rhombohedral In2Al3P2As3 [R3m], at 2 GPa
functional: GFN1-xTB (tight binding)
V/N: 22.8 Å³/atom

4H-silicon carbide [P63mc], +4.5% biaxial strain in the (0001) plane
functional: PBE
softest optical mode frequency at q = 0 (negative if unstable): 189.3 cm-1
mean electronic dielectric constant ε∞: 7.408
expt.: unstrained SiC (4-layer polytype, P63mc): electronic permittivity 6.78 (along c, fit to measured refractive indices)

hexagonal ordered Hf0.25Ti0.75N [P-6m2]
functional: PBEsol
E_f: -1.84 eV atom⁻¹

TiO2 [P42/nmc]
functional: GW (G0W0 from PBE)
calculated E_gap: 3.81 eV
expt.: TiO2 (phase not stated): band gap 3.1 eV (298 K)

tetragonal ordered InP0.5As0.5 [P-4m2], -2% uniaxial strain along [001]
functional: PBEsol
softest optical mode frequency at q = 0 (negative if unstable): 55.50 cm-1

monoclinic NaAgLi2H8N4 [C2]
functional: HSE06@PBE
calculated minimum direct band gap: 4.117 eV

rhombohedral La5ScO9 [R3]
functional: WC
E_f: -3.56 eV atom⁻¹

W2Ta2Si3Ge [Pmm2]
functional: vdW-DF
remark: doubtful: it relaxed to a cell whose proportions differ from the given one's by over 8%
E_f: 0.05 eV atom⁻¹

monoclinic Pd2CoNiO4 [P2/m], -4.5% uniaxial strain along [001]
functional: PBEsol
net magnetization: 0.12 Bohr magnetons per atom

SnGe3Se4 [Pm]
functional: GW (G0W0 from PBE)
calculated E_gap: 0.84 eV

Pb3HfTi2O9 [Pm]
functional: MACE-MPA-0 (machine-learned potential)
E_f: -2.55 eV atom⁻¹

tetragonal ScP2S4I [P4/mmm], at 4.5 GPa
functional: SCAN
near-Fermi-level density of states (DOS, window half-width ≈ 0.2 eV): 0.240 states/eV per atom

pyrochlore scandium pyrogermanate, +0.8% biaxial strain in the (111) plane
functional: PBEsol
strain energy: 1.512 meV/atom
mean in-plane stress (negative in compression): 3.196 GPa

Ga4TeSe2S [P3m1]
functional: PBE+D3(BJ)
calculated minimum direct band gap: 0.332 eV

monoclinic ordered Cd0.8Hg0.2Te [Cm]
functional: vdW-DF-C09
V/N: 33.9 Å³/atom

tetragonal barium titanate, -1.2% biaxial strain in the (110) plane
functional: PBE
V/N: 13.1 Å³/atom
expt.: unstrained BaTiO3 (P4mm): volume 12.85 Å³/atom (diffraction)

monoclinic Sn4SSeTe2 [Pm], on the lattice of Pb4SSeTe2
functional: rev-vdW-DF2
calculated minimum direct band gap: 0.484 eV

tetragonal NbV4Si3 [I4/mcm], +2.4% biaxial strain in the (001) plane
functional: r2SCAN
remark: doubtful
strain energy: 21.04 meV/atom

Sn2SSe, sheet, -1.2% uniaxial strain along a shortest lattice vector
functional: SCAN
remark: doubtful
ionization energy: 4.48 eV

rock-salt yttrium arsenide
functional: MACE-MPA-0 (machine-learned potential)
E_f: -1.56 eV atom⁻¹
expt.: formation enthalpy -324 kJ/mol (298 K, thermochemical tables)

rhombohedral InGaO3 [R3c], -3% biaxial strain in the (11-20) plane
functional: PBE
remark: doubtful
orientationally averaged effective hole mass (harmonic average): 1.524 m₀

monoclinic GeHf2N4 [Pm]
functional: PBE
remark: doubtful: it includes the strain energy of another functional's geometry
E_f: -0.97 eV atom⁻¹

MgO [P63/mmc]
functional: PBEsol
structural energy difference relative to the P42/mnm form: 416.5 meV/atom

orthorhombic Au2Ag7Sn3 [Amm2], +3.6% shear strain between [010] and [100]
functional: PBEsol
strain energy: -0.214 meV/atom
τ: -0.165 GPa